Compound	Symmetry	System	Functional	Average volume per atom [Å³/atom]	experiment
Hg3Zn5S8	P3m1	+1% biaxial strain in the (0001) plane	PBE	22.9	-
InGaNAs	P3m1	-	PET-MAD-S 1.6 (machine-learned potential)	19.0	-
O6Pb2SnZr	Amm2, no. 38	-3% biaxial strain in the (100) plane	MACE-MPA-0 (machine-learned potential)	14.2	-
rocksalt strontium selenide	-	at 8 GPa	PET-MAD-S 1.6+D3(BJ) (machine-learned potential)	26.5	SrSe (Fm-3m) at ambient pressure: volume 30.23 Å³/atom (diffraction)
CGe8Si7	Cm, no. 8	-2.4% uniaxial strain along [001]	PET-OMat-S (machine-learned potential)	20.1	-
TiTa2Nb3N6	P3m1	-1.6% biaxial strain in the (0001) plane	PBEsol	10.2	-
Ni9Zn7Sb8	Fm-3m	-	PBE	16.8	-
Hf2Ta3C5	C2/m	-1% uniaxial strain along [010]	PET-MAD-S 1.6 (machine-learned potential)	11.5	-
GaIn6P7	R3m, no. 160	-	GFN1-xTB (tight binding)	25.9	-
AgCu2Sn	Pmm2, no. 25	-	PBE	16.6	-
tungsten mononitride (WN)	F-43m, no. 216	-	PBE	12.5	WN (P-6m2): volume 10.23 Å³/atom (diffraction)
antiperovskite Mn3PdN	Pm-3m	no spin	PBEsol	10.4	Mn3PdN (Pm-3m): volume 12.60 Å³/atom (diffraction)
N2NbTa	P-6m2, no. 187	-	r2SCAN	10.6	-
V4P2O	P-6m2	at 10 GPa	PBEsol	12.1	-
C6CsW2	Fd-3m, no. 227	-	PET-MAD-S 1.6 (machine-learned potential)	20.7	-
RuW7	Im-3m, no. 229	-1.6% uniaxial strain along [111]	GFN1-xTB (tight binding)	16.7	-
NZr2	P4_2/mnm, no. 136	-3% biaxial strain in the (001) plane	PBEsol	15.1	-
TaW4Mo3	Cmmm	-1% uniaxial strain along [010]	PBEsol	15.7	-
InLi2SbZn2	R3m, no. 160	-	MACE-MPA-0 (machine-learned potential)	21.0	-
BaCaO6Zr2	P4/mmm, no. 123	-	r2SCAN	14.4	-
rocksalt tin telluride	Fm-3m, no. 225	+2% biaxial strain in the (001) plane	LAK	36.3	unstrained SnTe (Fm-3m): volume 31.45 Å³/atom (diffraction)
Ge2S5Sc2	P-3m1, no. 164	-	LDA	19.6	-
BrCa2Cl3	P3m1, no. 156	-	PBE+D4	28.7	-
Al2NiRh	P4/mmm, no. 123	-	PBE	13.0	-